TiSiGe (001) [P2/c], 8.4 Å film; r²SCAN+rVV10; work function Φ: 4.4 eV
AgCuNiSn intermetallic [R3̄m], (101̄0)-oriented surface, 5.0 Å film; r2SCAN meta-GGA; work function Φ: 4.4 eV
YNiAl₃ intermetallic [Pnma], (010)-oriented surface, 4.0 Å film; DFT (PBEsol); work function Φ: 3.9 eV
Ba3Ti2O6 [I4/mmm], (101) surface, 7.8 Å film; HSEsol; work function Φ: 2.2 eV
hcp elemental silver (101̄1), 10.9 Å film; BEEF-vdW; work function Φ: 4.5 eV [experimental value: Ag (phase not stated): work function 4.26 eV (relatively uncertain value, photoemission)]
zirconium palladium selenide (Zr₆PdSe₂), slab cut parallel to the (101̄0) plane, about 13 Å thick (on the ordered crystal's own axes); DFT-LDA; work function Φ: 3.1 eV
CaMgSbI, Ag substituting for Ca in a sheet, 1 in 8; PBEsol+D3(BJ) (remark: doubtful); work function Φ: 5.9 eV
Fe2Ir [C2/m], (110) surface, 7.9 Å film; HSE06 hybrid DFT; work function Φ: 4.3 eV
Pd₂AgSn intermetallic [Fm3̄m], (110)-oriented surface, 4.5 Å film; r2SCAN meta-GGA; work function Φ: 4.5 eV
platinum ditelluride [P6₃mc], two-dimensional crystal, 3 layers; rVV10 (remark: doubtful); work function Φ: 4.5 eV [experimental value: PtTe2 (1T, P-3m1): work function 4.65 eV (single crystal, (001) face, ultraviolet photoelectron spectroscopy)]
MgTiIrPt intermetallic [I4̄m2], (100)-oriented surface, 4.1 Å film; HSE06 hybrid DFT; work function Φ: 4.2 eV
MnFe₃Co intermetallic [Imm2], (100)-oriented surface, 6.0 Å film; SCAN+rVV10 (remark: doubtful); work function Φ: 4.1 eV
MgGa₂SiAs₄ (100) [I4̄2m], 14.4 Å film; r2SCAN meta-GGA; work function Φ: 4.3 eV
Pt₂AuSn₆ intermetallic [P3̄1m], (101̄0)-oriented surface, 17.3 Å film; r2SCAN meta-GGA; work function Φ: 4.3 eV
VIrCuGa, (110) film, about 10 Å thick; r2SCAN meta-GGA; work function Φ: 4.7 eV
lithium strontium ruthenium oxide (LiSr₂RuO₆) [I4/m], (100)-oriented surface, 10.9 Å film; r²SCAN+rVV10; work function Φ: 5.9 eV
Sr₆SiSn₂ (101̄0) [P6̄2m], 7.5 Å film; DFT-LDA; work function Φ: 1.5 eV
YAu₄Zn₃ intermetallic [R3̄m], (101̄0)-oriented surface, 3.8 Å film; N12; work function Φ: 4.0 eV
ScPd7Ge2 [I4/mmm], (100) surface, 4.0 Å film; r2SCAN meta-GGA; work function Φ: 4.4 eV
nickel germanide (Ni₃Ge₄) [C2/m], (001)-oriented surface, 4.7 Å film; r2SCAN meta-GGA; work function Φ: 4.6 eV
lead(IV) oxide (100) [Pnma], 16.3 Å film; PBEsol+D3(BJ); work function Φ: 6.9 eV
Ti₄Co₃Pd intermetallic [R3̄m], (112̄0)-oriented surface, 10.6 Å film; DFT (PBEsol); work function Φ: 4.1 eV
Sr₂Cu₂Zn intermetallic [Immm], (100)-oriented surface, 8.5 Å film; HSE06 hybrid DFT; work function Φ: 2.6 eV
IrPt₃ intermetallic [P4/nmm], (100)-oriented surface, 5.5 Å film; HSE06 hybrid DFT; work function Φ: 5.7 eV
Zr2Pt2Ga [C2/c], (100) surface, 13.3 Å film; HSEsol; work function Φ: 4.0 eV
FePt₂ intermetallic, slab cut parallel to the (101̄0) plane, about 13 Å thick; DFT-LDA; work function Φ: 5.4 eV
Sc₄Pd₂NiZn intermetallic [R3̄m], (112̄0)-oriented surface, 6.9 Å film; HSE06 hybrid DFT; work function Φ: 3.5 eV
TaW₂Mo intermetallic [Imm2], (010)-oriented surface, 6.7 Å film; DFT (PBEsol); work function Φ: 4.8 eV
cerium iridium germanide (CeIrGe₃) [I4mm], (100)-oriented surface, 4.4 Å film; v2-sregTM (remark: doubtful); work function Φ: 4.5 eV
AuCu₅ intermetallic, slab cut parallel to the (101̄0) plane, about 12 Å thick ({11-20} on the underlying hexagonal axes), with Ag for the outermost Cu; DFT (PBEsol); work function Φ: 4.3 eV
CaScAu4 [P4/mmm], (110) surface, 10.1 Å film; r²SCAN+rVV10+SOC; work function Φ: 3.8 eV
iridium tin selenide (IrSnSe₄) [C2/m], two-dimensional crystal, 1 layer; optB86b-vdW; work function Φ: 5.8 eV